{"compound": "ordered ZnS0.8Se0.2", "space_group": "I-4m2, #119", "system": "-1.2% (001) biaxial strain", "method": "Stillinger-Weber (force field)", "energy relative to the unstrained cell [meV/atom]": 1.773, "mean in-plane stress, positive in tension [GPa]": -1.181}
{"compound": "TlScF4", "space_group": "P4/mmm, #123", "method": "r2SCAN meta-GGA", "remark": "doubtful", "hole mass (harmonic mean over directions) [m_e]": 1.493}
{"compound": "Ag2CuSn", "space_group": "Pmm2, #25", "method": "PET-OMAD-S (machine-learned potential)", "volume [Å³/atom]": 16.8}
{"compound": "RbBF4", "space_group": "P4/mbm, #127", "method": "PET-MAD-S 1.6 (machine-learned potential)", "volume [Å³/atom]": 11.8, "experiment": "RbBF4 (Pnma): volume = 15.61 Å³/atom (diffraction)"}
{"compound": "TiW2NbO8", "space_group": "Pmmm", "method": "MACE-MPA-0 (machine-learned potential)", "remark": "doubtful: it relaxed to a cell whose proportions differ from the given one's by over 8%", "lowest optical phonon at the zone centre (negative if imaginary) [cm⁻¹]": -154.4}
{"compound": "ordered In0.5Ga0.5N", "space_group": "P3m1, #156", "system": "P3m1 ordering, 12% unlike pairs", "method": "DFT-LDA", "density [g/cm³]": 6.753, "mean distance to the nearest neighbour [Å]": 2.001, "lattice constant a [Å]": 3.324, "lattice constant c [Å]": 21.85}
{"compound": "1T-SnSe2", "space_group": "P-3m1, #164", "system": "uniaxial strain ε = +2% along [1-100]", "method": "DFT-LDA", "remark": "doubtful: the gap is so narrow that the bands may be crossed or inverted", "calculated smallest direct gap [eV]": 0.422, "experiment": "unstrained SnSe2 (CdI2 type (C6), P-3m1): smallest direct gap = 1.62 eV (direct transition, optical absorption)"}
{"compound": "K2CuBiBr6", "space_group": "Fm-3m, #225", "system": "2 GPa", "method": "DFT (PBE)", "hole mass (harmonic mean over directions) [m_e]": 0.362}
{"compound": "HfZrSiGeO8", "space_group": "I-4m2, #119", "system": "uniaxial strain ε = -1.5% along [110]", "method": "DFT (PBE)", "volume [Å³/atom]": 11.5}
{"compound": "Rb2FCl", "space_group": "Pma2", "system": "-1% uniaxial strain along [100]", "method": "DFT (PBE)", "energy relative to the unstrained cell [meV/atom]": 0.442, "uniaxial stress, positive in tension [GPa]": -0.326}
{"compound": "Rb2AgYCl6", "space_group": "Fm-3m, #225", "system": "in the unit cell of Rb2AgSbCl6", "method": "DFT (PBEsol)", "electron effective mass [m_e]": 0.37}
{"compound": "ReSTe", "space_group": "R3m, #160", "method": "PBE+D3(BJ)", "formation energy [eV/atom]": -0.10}
{"compound": "Tl3AsS3", "space_group": "R3m, #160", "system": "+6.75% shear, axes [0001] and [11-20]", "method": "GLLB-SC", "electron effective mass [m_e]": 0.38}
{"compound": "ordered Hf0.5Ti0.5O2", "space_group": "P-4m2, #115", "method": "MACE-MPA-0 (machine-learned potential)", "volume [Å³/atom]": 10.7}
{"compound": "GeS", "system": "atomically thin sheet, in-plane εxx = εyy = +1%", "method": "CHGNet 0.3.0 (machine-learned potential)", "lowest optical phonon at the zone centre (negative if imaginary) [cm⁻¹]": 39.19}
{"compound": "Fe2P", "space_group": "Pnma", "method": "DFT (PBEsol)", "formation energy [eV/atom]": -0.59, "experiment": "Fe2P (P-62m): formation enthalpy = -38.5 kcal/mol (298 K)"}
{"compound": "RuCu", "space_group": "Cmmm, #65", "method": "DFT (PBEsol)", "formation energy [eV/atom]": 0.42}
{"compound": "CdMnTe2", "space_group": "Pm, #6", "method": "PBE+U", "magnetic moment [μB/atom]": 0.00}
{"compound": "AsTaS4", "space_group": "Cmmm, #65", "method": "DFT (PBE)", "volume [Å³/atom]": 21.6}
{"compound": "In2GaAlO6", "space_group": "Cm, #8", "method": "PBE+D3(BJ)", "formation energy [eV/atom]": -1.89}
{"compound": "BP", "space_group": "P-6m2", "method": "PBE+D3(BJ)", "density of states within about 0.2 eV of the Fermi level [states/eV per atom]": 0.296, "mean Fermi velocity [10⁵ m/s]": 15.26, "energy relative to the wurtzite structure [meV/atom]": 1292}
{"compound": "Ta2Nb2V3N7", "space_group": "C2/m, #12", "method": "optB88-vdW", "density of states within about 0.4 eV of the Fermi level [states/eV per atom]": 0.559}
{"compound": "ScAlO3", "space_group": "Pm-3m, #221", "method": "DFT (PBE)", "calculated band gap [eV]": 1.44}
{"compound": "Sn8STe7", "space_group": "Pmmm", "method": "PET-OMAD-S (machine-learned potential)", "lowest optical phonon at the zone centre (negative if imaginary) [cm⁻¹]": -57.07}